ZnO (F-43m) (-1.2% biaxial strain in the (001) plane) was studied in PET-OMat-S+D3(BJ) (machine-learned potential) (remark: without LO-TO splitting), where its highest Γ-point phonon frequency equals 392 cm^-1. As measured, ZnO (P63mc) has a highest zone-centre phonon of 552 cm⁻¹ (the silent B1 mode, at 10 K, by inelastic neutron scattering, on a single crystal).
zinc-blende ZnSe (F-43m) (+1% equibiaxial strain in (111)) was studied in HSEsol, where its calculated energy band gap equals 2.25 eV. As measured, unstrained ZnSe (F-43m) has a band gap of 2.82 eV.
rhombohedral Ba2N (R-3m) (under 0.5 GPa pressure) was studied in PET-OMat-S (machine-learned potential), where its volume per atom equals 33.7 Å³ per atom. Experiment gives Ba2N (R-3m) at ambient pressure a volume of 35.03 Å³/atom (293 K, diffraction).
Within GW (G0W0@PBE), cubic GaP (-2.4% equibiaxial strain in (001)) is found to have a calculated minimum vertical band gap of 2.916 eV. Experiment gives unstrained GaP (zincblende, F-43m) a smallest direct gap of 2.78 eV (300 K, at zone centre).
tetragonal ordered ZnS0.5Te0.5 (P-4m2) (-1.5% equibiaxial strain in (001)) was studied in PBEsol on HSE06 bands + SOC, where its electron mobility averaged over all directions at 300 K equals 531.2 cm2/V·s, its electron mobility (strain-plane average, 300 K) equals 508.2 cm2/V·s, its μe,⊥(300 K) along the strain-plane normal equals 577.2 cm2/V·s, its isotropically averaged hole mobility (T = 300 K) equals 206.7 cm2/V·s, its average hole mobility in the strained plane at 300 K equals 250.2 cm2/V·s and its out-of-plane hole mobility at 300 K (normal to the strain plane) equals 119.5 cm2/V·s.
Within PET-MAD-S 1.6 (machine-learned potential), rhombohedral CaCN2 (R-3m) (-0.75% equibiaxial strain in (0001)) (remark: without LO-TO splitting) is found to have a highest Γ-point phonon frequency of 1997 cm^-1. Experiment gives unstrained CaCN2 (R-3m) a highest zone-centre phonon of 2031 cm⁻¹ (powder, IR absorption).
3R-CuInO2 was studied in DFT (PBEsol), where its formation energy from the elements equals -1.18 eV per atom.
epsilon-ZrH2 (I4/mmm) was studied in DFT (r2SCAN) (remark: doubtful), where its Hill shear modulus equals 26.02 GPa, its ν (Hill average) equals 0.411, its longitudinal wave speed cL in a polycrystal equals 5.540 km s⁻¹, its S-wave velocity of the polycrystalline material equals 2.148 km s⁻¹ and its elastic-constant Debye temperature TD equals 346.7 K.